| Compound | Symmetry | Case | measured | Method | Remark | Result |
|---|---|---|---|---|---|---|
| Na2TlNbO4 | I-42m | - | - | GAM | - | elastic modulus C13 32.43 GPa; elastic modulus C33 33.10 GPa; elastic modulus C44 9.60 GPa; Poisson's ratio (Voigt–Reuss–Hill average) 0.358; polycrystalline longitudinal sound velocity 3.349 km s⁻¹; polycrystalline shear wave velocity 1.574 km s⁻¹ |
| SrB2PtO6 | R-3, rhombohedral | pressure: 8 GPa | - | DFT-PBEsol | - | volume per atom 10.8 Å^3/atom |
| Cu2Ta3 | P-3m1, trigonal | - | - | DFT-r2SCAN | - | volume per atom 16.6 Å^3/atom |
| Ti2Ge3C5 | R3m, rhombohedral | - | - | DFT-HSE06 | - | calculated E_g 1.45 eV |
| CaCdAsCl | R-3m, rhombohedral | using the CaZnAsCl cell parameters | - | rVV10 | without LO-TO splitting | highest Γ-point phonon frequency 264 cm-1 |
| TiGeO4 | I-4m2, tetragonal | - | - | r2SCAN+D3(BJ)-ATM | - | min. optical phonon freq. at Γ (imag. as negative) 196.5 cm-1; ε_∞ (isotropic average) 4.848; zero-frequency electronic refractive index (directional average) 2.202; n_e − n_o 0.022 |
| D022 TaNi3 | - | - | volume = 12.26 Å³/atom (diffraction) | SevenNet-l3i5 (machine-learned potential) | - | volume per atom 12.4 Å^3/atom |
| MgZnO2 | C2/m | -3% uniaxial strain along [010] | MgZnO2 (alloy, P63mc): band gap = 4.5 eV (film) | HSEsol | - | calculated E_g 3.93 eV |
| Co2P2SeS | P21 | - | - | DFT-PBEsol | doubtful: two programs disagree under PBEsol | m_e* 1.65 m_0 |
| CuSn4 | Ccce, orthorhombic | ε_[010] = +2%, uniaxial | - | DFT-PBEsol | doubtful | strain energy 2.812 meV per atom |
| YbCd2Sb2 | P-3m1, trigonal | - | - | DFT-r2SCAN | doubtful | enthalpy of formation -0.56 eV atom⁻¹ |
| Al3In5 | Amm2, orthorhombic | - | - | DFT-PBEsol | - | density of states N(E) averaged over approximately E_F ± 0.4 eV 0.463 states/eV per atom; maximum zone-centre phonon frequency ω_max of the modelled cell 169.3 cm-1 |
| Al2HfO5 | C2/c | - | - | r2SCAN+D3(BJ)-ATM | - | directional harmonic mean hole mass ⟨1/m_h*⟩⁻¹ 1.287 m_0 |
| copper aluminum ditelluride | R3m, rhombohedral | - | - | DFT-HSE06 | - | enthalpy of formation -0.43 eV atom⁻¹ |
| CuAuIn4 | P4/mmm | - | - | r2SCAN+rVV10 | - | volume per atom 21.8 Å^3/atom |
| CaGa2Si2 | P-3m1, trigonal | - | - | HSEsol+SOC | - | density of states N(E) averaged over approximately E_F ± 0.2 eV 0.118 states/eV per atom |